Q: What does r2SCAN give for BaIrO<sub>3</sub> in #15?
A: The lattice constant a is 5.742 Å, the lattice constant b is 9.917 Å, the lattice constant c is 14.39 Å and the β of the conventional cell is 91.67 °.
In experiments on it, a = 5.746, b = 9.929, c = 14.343 Å (6-layer polytype, polycrystal, powder X-ray diffraction, on the paper's own axes).

Q: What does r2SCAN give for substitutional ruthenium on the cobalt site (site 1 of 2) in Co<sub>2</sub>NiCuAl<sub>4</sub> in #25 (1 out of 8)?
A: The lattice constant a is 2.847 Å, the lattice constant b is 4.078 Å, the lattice constant c is 8.203 Å, the mean distance from the doped site to its 8 nearest neighbours is 2.520 Å and the change in volume per atom is 1.218 %.

Q: What does r2SCAN give for YZrSe<sub>3</sub> in #11?
A: The lattice constant a is 7.809 Å, the lattice constant b is 3.886 Å, the lattice constant c is 8.077 Å, the density is 5.701 g/cm³, the mean distance to the nearest neighbour is 2.724 Å and the β of the conventional cell is 97.67 °.

Task: estimate the r2SCAN result for Ba<sub>2</sub>As in #62.
Answer: lattice constant a 8.174 Å, lattice constant b 5.018 Å and lattice constant c 10.82 Å

Q: What does r2SCAN+D3(BJ) give for Si substituting for Ga (site 2 of 4) in In4Ga4SeTe7 in Pm (1 in 8)?
A: The lattice constant a is 7.147 Å, the lattice constant b is 4.187 Å, the lattice constant c is 17.32 Å, the mean distance from the doped site to its 4 nearest neighbours is 2.635 Å and the change in volume per atom is -0.177 %.

Task: estimate the r2SCAN result for As substituting for Se in a sheet of Ga4TeSeS2 (1 in 4).
Answer: lattice constant a 3.788 Å, lattice constant b 6.515 Å, height between the outermost atoms 4.997 Å, mean distance from the doped site to its 3 nearest neighbours 2.421 Å and change in area per atom 0.905 %

Q: What does r2SCAN give for RhCu8 in I4/mmm?
A: The lattice constant a is 7.628 Å and the lattice constant c is 3.635 Å.

Task: estimate the r2SCAN result for substitutional gallium on the boron site (4-fold site) in KB<sub>3</sub>H<sub>8</sub> in #63 (1 out of 12) (remark: doubtful).
Answer: lattice constant a 7.508 Å and mean distance from the doped site to its 2 nearest neighbours 1.541 Å

Task: estimate the r2SCAN result for Ti<sub>3</sub>Mo<sub>2</sub>Co in #123.
Answer: lattice constant a 3.096 Å, lattice constant c 9.338 Å, density 7.319 g/cm³, mean distance to the nearest neighbour 2.674 Å and mean distance from Ti to its 8 nearest neighbours 2.686 Å

Task: estimate the r2SCAN result for substitutional sodium on the cobalt site in delafossite PdCoO<sub>2</sub> (1 out of 7).
Answer: lattice constant a 2.852 Å, lattice constant c 17.77 Å, mean distance from the doped site to its 6 nearest neighbours 2.100 Å and change in volume per atom 1.979 %

Q: What does r2SCAN give for ZnNbF<sub>6</sub> in #149?
A: The lattice constant a is 4.958 Å, the lattice constant c is 4.796 Å, the density is 4.428 g/cm³, the mean distance to the nearest neighbour is 1.990 Å and the shortest distance between two atoms is 1.985 Å.

Task: estimate the r2SCAN+D3(BJ) result for Br substituting for Se (site 1 of 3) in TaSn2S3Se3 in P3m1 (8.33% Br).
Answer: lattice constant a 3.646 Å, lattice constant c 18.32 Å, mean distance from the doped site to its 3 nearest neighbours 2.846 Å and change in volume per atom 0.677 %

Task: estimate the r2SCAN result for SrHgGeSe<sub>4</sub> in #40.
Answer: lattice constant a 10.95 Å, lattice constant b 10.85 Å and lattice constant c 6.717 Å
As measured, it has a = 10.838, b = 10.746, c = 6.638 Å (293 K, X-ray diffraction, on the paper's own axes).

Task: estimate the PBEsol result for Y<sub>3</sub>Pd in #62.
Answer: lattice constant a 6.949 Å, lattice constant b 9.551 Å, lattice constant c 6.408 Å, density 5.828 g/cm³, mean distance to the nearest neighbour 2.816 Å and shortest distance between two atoms 2.810 Å
In the lab, Y3Pd (Pnma) shows a = 7.061, b = 9.729, c = 6.443 Å (powder X-ray diffraction, on the paper's own axes).

Q: What does r2SCAN give for substitutional gold on the silver site in La<sub>2</sub>AgCu<sub>3</sub> in #69 (1 out of 6)?
A: The lattice constant a is 7.760 Å, the lattice constant b is 8.828 Å, the lattice constant c is 15.27 Å, the mean distance from the doped site to its 3 nearest neighbours is 2.630 Å and the change in volume per atom is -0.083 %.

Q: What does r2SCAN give for substitutional vanadium on the chromium site (6-fold site) in η-Nb<sub>3</sub>Cr<sub>3</sub>C (1 out of 12)?
A: The lattice constant a is 11.52 Å, the mean distance from the doped site to its 6 nearest neighbours is 2.492 Å and the change in volume per atom is 0.435 %.